Calculated properties

## Sn2PtS6 (C2/m, monoclinic), free-standing 2D crystal, 1 ML
rVV10 results
E_f: -0.42 eV per atom

## RbScO2 (I-42d, tetragonal), (110) slab, 4.2 Å thick film
HISS results
theoretical electronic band gap: 4.34 eV

## Rb3RhH6 (Fm-3m, cubic)
DD-PBE0 results
theoretical largest energy gap near the Fermi level: 5.889 eV
theoretical occupied-unoccupied gap: 5.889 eV

## Ti5Ta (P2/m, monoclinic)
PBEsol results
remark: doubtful: it relaxed to a cell whose proportions differ from the given one's by over 8%
N(E) within ~0.4 eV of E_F: 1.558 states/eV per atom

## MgScAu2 (Fm-3m, cubic), (110) slab, 9.3 Å thick film
r2SCAN results
mean nearest-neighbour distance: 2.819 Å
film thickness t from the outermost nuclear positions: 7.036 Å
minimum atomic pair distance r_min: 2.794 Å

## Rh2Pt3 (I4/mmm, tetragonal), (101) slab, 8.1 Å thick film
PBEsol results
WF: 5.15 eV

## Ca2Pd3, (110) film, about 9 Å thick, with La for the outermost Ca
optB88-vdW results
N(E) within ~0.2 eV of E_F: 0.412 states/eV per atom

## ordered Mg0.6Cd0.2Zn0.2S0.6Se0.4 (Cm, monoclinic)
r2SCAN results
average volume per atom: 23.9 Å^3/atom

## BaCuCrTe3 (P2_1/m, monoclinic), (010) slab, 4.2 Å thick film
HSE06 results
theoretical electronic band gap: 0.35 eV

## Fe2Ga2S5 (P-3m1, trigonal), free-standing 2D crystal, 1 ML
rVV10 results
remark: not the ground state
N(E) within ~0.2 eV of E_F: 0.838 states/eV per atom
spin polarisation of the electronic states near the Fermi level: -63.01 %
maximum local spin moment: 3.209 Bohr magnetons

## Co3NiCu3 (Imm2)
EAM (force field) results
shear modulus (VRH average): 61.63 GPa
VRH Young's modulus: 161.2 GPa
Poisson's ratio (Voigt–Reuss–Hill average): 0.308
longitudinal wave speed c_L in a polycrystal: 5.008 km s⁻¹
polycrystalline transverse sound velocity: 2.638 km s⁻¹
θ_D from the mean sound velocity: 390.0 K

## La3Au3As2PH3 (R3, rhombohedral)
PET-OMat-S+D3(BJ) (machine-learned potential) results
polycrystalline transverse sound velocity: 2.229 km s⁻¹
θ_D from the mean sound velocity: 283.0 K

## ordered MgS0.2Te0.8 (I-4m2, tetragonal)
r2SCAN results
lattice constant a: 4.483 Å
lattice parameter c: 31.05 Å
theoretical density: 3.534 g/cm^3
mean nearest-neighbour distance: 2.705 Å
minimum atomic pair distance r_min: 2.526 Å

## Cs2MoF6 (P-3m1, trigonal), Rb_Cs, site fraction 1/6
HSE06 results
remark: doubtful: the cells may differ in a second way, such as a distortion that only some of them made, so their differences needn't come from the stated change
theoretical largest energy gap near the Fermi level: 3.928 eV
theoretical occupied-unoccupied gap: 2.354 eV

## ordered CuGa0.5Al0.5Te2 (I-42m, tetragonal), V_Te[0], 32-atom simulation cell
r2SCAN results
theoretical largest energy gap near the Fermi level: 0.355 eV
theoretical occupied-unoccupied gap: 0.355 eV
measured: CuGa0.5Al0.5Te2 (alloy, I-42d): band gap = 1.65 eV (film, optical absorption)

## WSi (P4/nmm, tetragonal), (101) slab, 11.0 Å thick film
mBEEF results
remark: doubtful: it includes the strain energy of another functional's geometry
specific surface energy: 2.73 J m⁻²

## TiNbMo4Ru2 (R-3m, rhombohedral), (10-10) slab, 6.4 Å thick film
HSE06 results
theoretical electronic band gap: 0.00 eV

## BaRhPd2Ga4 (R-3m, rhombohedral)
r²SCAN+D3(BJ)+SOC results
theoretical electronic band gap: 0.00 eV

## Ca2RhAl3 (R-3m)
r2SCAN results
lattice constant a: 5.509 Å
lattice parameter c: 13.41 Å

## Ba2SH2 (P-3m1, trigonal), (10-11) slab, 10.2 Å thick film
WC results
remark: doubtful: it includes the strain energy of another functional's geometry
specific surface energy: 0.69 J m⁻²

## Sr3HfV2O9 (P-3m1, trigonal)
HSE06 results
N(E) within ~0.4 eV of E_F: 0.003 states/eV per atom
maximum local spin moment: 0.850 Bohr magnetons

## silver zinc phosphate (I-4, tetragonal), (100) slab, 12.8 Å thick film
LDA results
VBM depth below vacuum: 7.21 eV

## Mg4Pt5Sn6 (Cm, monoclinic), Mg_Pt[0] (site 4 of 5), 45-atom simulation cell, with respect to the elemental phases
HSE06 results
remark: doubtful: it includes the strain energy of another functional's geometry
E_f: 2.71 eV

## ordered CdS0.6Te0.4 (Cm, monoclinic), V_S[0] (site 2 of 3), 30-atom simulation cell
HISS results
theoretical largest energy gap near the Fermi level: 2.028 eV
theoretical occupied-unoccupied gap: 2.028 eV
measured: CdS0.6Te0.4 (alloy): optical gap = 1.54 eV (film, direct allowed transition, Tauc plot)